DFT results

We ran vdW-DF3-opt2 on cubic perovskite thallium manganese chloride and found that its compression modulus is 40 GPa.
We ran B3LYP on zircon-type holmium orthovanadate and found that its compression modulus is 136 GPa. In experiments on it, the bulk modulus is 143 GPa (powder, high-pressure X-ray diffraction in argon).
When zinc-blende ZnS (space group F-43m) is calculated with revTPSS, the compression modulus is 72 GPa. As measured, ZnS (F-43m) has a bulk modulus of 77.6 GPa (zincblende).
We ran BEEF-vdW on helvine (Mn₄Be₃Si₃O₁₂S) and found that its compression modulus is 109 GPa. Experiment gives it a bulk modulus of 111 GPa (helvite, single crystal, single-crystal compression).
When gray arsenic (space group No. 166) is calculated with HSE06+D3, the compression modulus is 64 GPa. Experimentally, it has a bulk modulus of 41.2 GPa (single crystal, single-crystal X-ray diffraction in helium at room temperature).
When BaMnF₄ (barium manganese fluoride) (space group No. 36) is calculated with PBE+D3, the compression modulus is 54 GPa.
When LaRu4P12 (space group Im-3) is calculated with r2SCAN+D3, the compression modulus is 180 GPa. As measured, it has a bulk modulus of 172 GPa (filled skutterudite).
When Zn₂Ca (space group No. 74) is calculated with HSEsol, the compression modulus is 48 GPa.
We ran AM05, under hydrostatic pressure on scheelite-type barium tungstate (space group No. 88) and found that its compression modulus is 57 GPa. As measured, it has a bulk modulus of 57 GPa.
We ran r2SCAN+rVV10 on kagome metal Bi₅Ti₃Cs and found that its compression modulus is 32 GPa.
We ran SCAN on Ti3AlC2 (space group P63/mmc) and found that its compression modulus is 168 GPa. When it is measured, the bulk modulus is 156 GPa (MAX phase).
We ran PBE+D3 on rock-salt BaO (space group Fm-3m) and found that its compression modulus is 73 GPa. Measurements on BaO (Fm-3m) find a bulk modulus of 74.06 GPa (298 K, isothermal).